DFT results

r2SCAN run on VCoNiSi3 (R3m, rhombohedral), under uniaxial strain of +2.4% in the [0001] direction finished: volume = 13.1 Å³ per atom
PET-OMat-S+D3(BJ) (machine-learned potential) run on InGaAs2 (Cm, monoclinic), Cm atomic arrangement with 39% mixed pairs finished: volume = 25.7 Å³ per atom
PET-OMat-S (machine-learned potential) run on Ce2BiO2 (I4/mmm, tetragonal), (100)-plane biaxial strain: +3% finished: volume = 22.2 Å³ per atom; vs observed: unstrained Ce2BiO2 (I4/mmm): volume = 22.35 Å³/atom (diffraction)
LAK run on CsBe2BO3F2 (R32, rhombohedral), 5 GPa finished: volume = 12.3 Å³ per atom; vs observed: CsBe2BO3F2 (R32) at ambient pressure: volume = 13.58 Å³/atom (293 K, diffraction)
PET-OMAD-S (machine-learned potential) run on RuIr3Ni2Si3 (P3m1, trigonal), under uniaxial strain of -3% in the [0001] direction finished: volume = 13.9 Å³ per atom
PBEsol run on AlVO4 (P-421m, tetragonal), 4 GPa finished: volume = 9.4 Å³ per atom
SevenNet-0 (machine-learned potential) run on KCoF3 (P4/mmm, tetragonal), 1.5 GPa finished: volume = 13.5 Å³ per atom; vs observed: KCoF3 (Pm-3m) at ambient pressure: volume = 13.49 Å³/atom (diffraction)
rSCAN run on Ag3AuCu2Sn2 (Amm2), -2.25% biaxial strain in the (001) plane finished: volume = 17.2 Å³ per atom
PBEsol run on Hf2Zr3O10 (I4/mmm, tetragonal), (001)-plane biaxial strain: -1% finished: volume = 10.5 Å³ per atom
vdW-DF-C09 run on 1T-PtTe2 finished: volume = 25.0 Å³ per atom; vs observed: volume = 24.43 Å³/atom (diffraction)
r2SCAN run on TiNbN2 (Imma) finished: volume = 10.2 Å³ per atom
PET-OMAD-S (machine-learned potential) run on Si3Ge (P-4m2, tetragonal) finished: volume = 20.6 Å³ per atom
PET-OMat-S (machine-learned potential) run on In4Al2As3Sb3 (P3m1, trigonal) finished: volume = 30.9 Å³ per atom
Stillinger-Weber (force field) run on Hg2TeS (P-4m2, tetragonal) finished: volume = 29.1 Å³ per atom
PBE run on Na3LiZn2S4 (Imm2, orthorhombic), under uniaxial strain of +2.4% in the [100] direction finished: volume = 21.1 Å³ per atom
SevenNet-0 (machine-learned potential) run on GaSb finished: volume = 30.0 Å³ per atom
PET-OMAD-S (machine-learned potential) run on In2GaP3 (Imm2, orthorhombic), under uniaxial strain of +0.8% in the [010] direction finished: volume = 23.6 Å³ per atom
MEAM (force field) run on CoFe (P21/m) finished: volume = 11.4 Å³ per atom; vs observed: CoFe (Pm-3m): volume = 11.66 Å³/atom (diffraction)
LDA run on AlPO4 (P21, monoclinic), (010)-plane biaxial strain: +3% finished: volume = 14.2 Å³ per atom; vs observed: unstrained AlPO4 (P3121): volume = 12.86 Å³/atom (diffraction)
SevenNet-0 (machine-learned potential) run on Co2PI (P-6m2, hexagonal), 10 GPa finished: volume = 15.4 Å³ per atom
PBE+D3(BJ) run on HfZrTaNbS8 (P2/m, monoclinic) finished: volume = 19.8 Å³ per atom
MACE-MPA-0 (machine-learned potential) run on Au3In3N2Sb2 (P4mm, tetragonal), 0.5 GPa finished: volume = 21.0 Å³ per atom
LDA run on Al2PAs (R3m, rhombohedral) finished: volume = 21.1 Å³ per atom
LDA run on Hg2AsI (R3m, rhombohedral) finished: volume = 32.0 Å³ per atom